CrReS6 (P4/m), pressure: 5 GPa | PET-OMAD-S (machine-learned potential) | cell volume per atom: 18.2 Å^3/atom
TiSiGe (C2/m) | revTPSS (remark: doubtful: the result may have an error that comes from the set-up or the analysis) | cell volume per atom: 14.5 Å^3/atom
ordered In0.2Al0.8Sb (R3m) | PBEsol | cell volume per atom: 30.3 Å^3/atom
ErS (Fm-3m) | SevenNet-l3i5 (machine-learned potential) (remark: not the ground state) | cell volume per atom: 20.4 Å^3/atom [measured: volume 20.15 Å³/atom (diffraction)]
Hf2ZrTiO8 (Pmm2) | SevenNet-0 (machine-learned potential) | cell volume per atom: 11.1 Å^3/atom
NbNiSi (F-43m) | optB88-vdW | cell volume per atom: 15.2 Å^3/atom
monoclinic Ga2O3 | GFN1-xTB (tight binding) | cell volume per atom: 11.2 Å^3/atom [measured: volume 10.44 Å³/atom (273 K, diffraction)]
fcc Ti, +1.5% equibiaxial strain in (110) | PET-OMat-S (machine-learned potential) | cell volume per atom: 17.6 Å^3/atom [measured: unstrained Ti (P63/mmc): volume 17.66 Å³/atom (diffraction)]